Simulation summary

Within GGA-PBEsol, the (100) surface plane of orthorhombic lanthanum titanium trioxide (space group Pnma) (11.2 Å thin film) is found to have a work function Φ of 2.69 eV.
Neutral As_i in In5NAs4 (space group I-4) (supercell of 30 atoms) was studied in HSE, where its calculated energy gap between occupied and unoccupied states equals 0.000 eV.
Within GGA-PBEsol, Zn substituting for Cu (site 2 of 2) in CoNi5Cu4 (space group P4/mmm) (12.5% Zn) is found to have a unit-cell parameter a of 2.484 Å, a c lattice constant of 17.45 Å, a ⟨dNN⟩ (dopant site, 12-fold coordination) of 2.492 Å and a lattice volume change on a per-atom basis of 0.608 %.
The (110) surface plane of FeCo2Ni (space group P4mm) (3.5 Å thin film) was studied in PBEsol+SOC, where its net magnetization equals 1.80 μB/atom.
P substituting for C in V4In2CN (space group P-3m1) (1 in 4) was studied in GGA-PBEsol, where its DOS within ~0.4 eV of EF equals 0.807 states/eV per atom.
Pd3Ni3Ag2Sn4 (space group P2/m) was studied in GGA-PBEsol, where its DOS within ~0.4 eV of EF equals 0.382 states/eV per atom.
Within MS-PBEl, the (001) surface plane of K2HgTe2 (space group C2/m) (8.4 Å thin film) is found to have an ionisation energy of 4.03 eV.
Within HSE03, the (010) surface plane of Hf3Pt2PdZnIn2 (space group Amm2) (12.9 Å thin film) is found to have a calculated band gap Eg of 0.00 eV.
The (11-20) surface plane of RbGaSbH (space group P3m1) (6.5 Å thin film) was studied in r2SCAN+D4 (remark: doubtful: it includes the strain energy of another functional's geometry), where its surface energy γ equals 0.45 J/m2.
Within HSE, S_O (site 3 of 7) in GeSi4O10 (space group Cm) (sublattice concentration 1/20) is found to have a unit-cell parameter a of 14.66 Å, a lattice constant b of 7.270 Å, a c lattice constant of 7.301 Å, a ⟨dNN⟩ (dopant site, 2-fold coordination) of 2.123 Å and a lattice volume change on a per-atom basis of 3.934 %.
Within r²SCAN, Ga4Al2PBi2Sb3 (space group P1) is found to have a volume of 28.3 Å³ per atom.
Within r²SCAN, Li substituting for Cu in CuNi2TeO6 (space group R3) (1 in 4) (remark: doubtful: the cells may differ in a second way, such as a distortion that only some of them made, so their differences needn't come from the stated change) is found to have a DOS within ~0.4 eV of EF of 0.264 states/eV per atom.
Within LDA, the (010) surface plane of dibarium silicate (space group P21/m) (14.2 Å thin film) is found to have a calculated minimum direct energy gap of 3.503 eV.
The (11-20) surface plane of PtNi2Si3 (space group R3m) (5.6 Å thin film) was studied in r2SCAN+rVV10, where its DOS within ~0.2 eV of EF equals 0.408 states/eV per atom.
Within HSEsol+SOC, a (100)-oriented film of SnTe5 (about 11 Å thick, with sulfur in place of the outermost tellurium) is found to have a calculated band gap Eg of 0.00 eV.
ScSbSe2S (space group Pm) was studied in HSE06+D3, where its calculated band gap Eg equals 1.22 eV.
S substituting for Te (site 2 of 5) in TiPt4Se5Te5 (space group P3m1) (1 in 15) was studied in HSE06+D3(BJ), where its substitution energy equals -0.11 eV.
CaAg2TeSe4 (space group Imma) was studied in HSE03, where its DOS within ~0.4 eV of EF equals 0.248 states/eV per atom.
Within PET-MAD-S 1.6 (machine-learned potential), Sc2Hf3ZrZn6 (space group I4mm) is found to have an incompressibility of 96 GPa.
Within PBEsol+D3(BJ), La4B2O3N2 (space group Cm) (remark: doubtful: it includes the strain energy of another functional's geometry) is found to have a formation energy referenced to the C2/m phases of La4B2N5 and La4B2O5 of -81.45 meV atom⁻¹.
S_P (3-fold site) in WNiP (space group P31m) (sublattice concentration 1/9) was studied in r²SCAN, where its substitution energy equals 1.88 eV.
Within HSE, the (001) surface plane of barite (barium sulphate) (3.6 Å thin film) is found to have a ⟨dNN⟩ of 1.687 Å, a z_max − z_min of the slab's atomic positions of 2.460 Å and a separation of the closest pair of atoms of 1.466 Å.
Sb_Mg (site 1 of 3) in Mg3MoO6 (space group R3) (sublattice concentration 1/21) was studied in r2SCAN+D3(BJ)-ATM, where its total magnetic moment per cell equals 3 μ_B and its largest single-site spin moment (m_max) equals 0.539 μ_B.
Within HSE, neutral V_La (18-fold site) in La3Ag5Zn6 (space group C2/m) (28-atom cell, μi = μi(pure element)) (remark: doubtful: it includes the strain energy of another functional's geometry) is found to have a defect formation enthalpy ΔHf of 2.55 eV.
Sc_Sr in BaSr2S3 (space group Immm) (sublattice concentration 1/10) was studied in HSE, where its substitution energy equals 1.75 eV.
Neutral O_i in beryllium monoxide (space group P63/m) (supercell of 36 atoms) was studied in HSE, where its calculated largest energy gap near the Fermi level equals 7.548 eV and its calculated energy gap between occupied and unoccupied states equals 7.548 eV. In experiments on undoped BeO (wurtzite, P63mc), the band gap is 10.6 eV.
The (10-10) surface plane of ScAuSn (space group P63mc) (11.8 Å thin film) was studied in HSE, where its calculated band gap Eg equals 0.00 eV.
Within r²SCAN, Se substituting for I in a sheet of CaTlTeI (1 in 9) is found to have a calculated largest energy gap near the Fermi level of 2.291 eV and a calculated energy gap between occupied and unoccupied states of 0.425 eV.
Within r²SCAN, neutral Pt_Bi in BaPtBi (space group P-6m2) (24-atom cell, μi = μi(pure element)) is found to have a defect formation enthalpy ΔHf of 1.11 eV.
Within r²SCAN, Se_At in Fr2ThAt6 (space group Fm-3m) (sublattice concentration 1/24) is found to have a unit-cell parameter a of 12.44 Å, an avg. dopant–NN distance of 2.721 Å and a lattice volume change on a per-atom basis of -1.617 %.
Within r²SCAN, neutral V_Mg in Ba5Sr5Mg2 (space group C2/m) (36-atom cell, μi = μi(pure element)) is found to have a defect formation enthalpy ΔHf of 0.62 eV.
Within r²SCAN, neutral As_i in YPtAs (space group P63/mmc) (36-atom cell, μi = μi(pure element)) (remark: doubtful) is found to have a defect formation enthalpy ΔHf of 1.47 eV.